DFT results

AM05 predicts that MoIr intermetallic in P4/mmm has a mean atomic volume of 14.4 A^3/atom. In experiments on MoIr (Pmma), the volume is 14.64 Å³/atom (diffraction). r2SCAN+D3(BJ) gives kesterite-type CZTSe a mean atomic volume of 22.7 A^3/atom. Experimentally, Cu2ZnSnSe4 (I-42m) has a volume of 22.93 Å³/atom (diffraction). PET-OMat-S (machine-learned potential) gives L10-ordered IrMn a mean atomic volume of 13.3 A^3/atom. As measured, it has a volume of 13.53 Å³/atom (diffraction). OFR2 predicts that the tantalum antimonide Ta3Sb in Pm-3n has an enthalpy of formation of -0.12 eV per atom. r2SCAN gives zinc blende cadmium sulfide in F-43m (+1% isotropic strain within the (111) plane) an E_strain of 1.312 meV per atom and a half-trace of the in-plane stress tensor (compression negative) of 0.985 GPa. PET-OMat-S (machine-learned potential) gives the tungsten vanadium carbide WVC2 in Amm2 an enthalpy of formation of -0.22 eV per atom. rev-vdW-DF2 predicts that B1 cadmium oxide (+1.6% isotropic strain within the (001) plane) has a mean density of states in a window of roughly ±0.2 eV centred on EF of 0.200 states/eV per atom, a Fermi-surface average of vF of 2.218 10⁵ m/s, an E_strain of 3.748 meV per atom and a half-trace of the in-plane stress tensor (compression negative) of 2.840 GPa. r2SCAN predicts that the hafnium indium nitride Hf2In2N in R-3m has a cell length a of 3.250 Å, a lattice constant c of 30.59 Å, a crystallographic density Dx of 10.70 g/cm3, a ⟨dNN⟩ of 2.486 Å, a shortest N–neighbor distance in the first coordination shell of 2.251 Å and a longest N–neighbour distance in the first coordination sphere of 2.251 Å. r2SCAN+rVV10 predicts that YTeH in P-6m2 (-2.4% uniaxial strain along [0001]) has a mean atomic volume of 19.2 A^3/atom. HSE06 predicts that BaZn5 intermetallic in P6/mmm has an enthalpy of formation of -0.14 eV per atom. PBEsol predicts that NbTiRuC in P-6m2 has a mean atomic volume of 12.9 A^3/atom. AM05 predicts that Ga3AlPAs3 in P3m1 (+1% biaxial strain in the (0001) plane) has a mean atomic volume of 22.5 A^3/atom.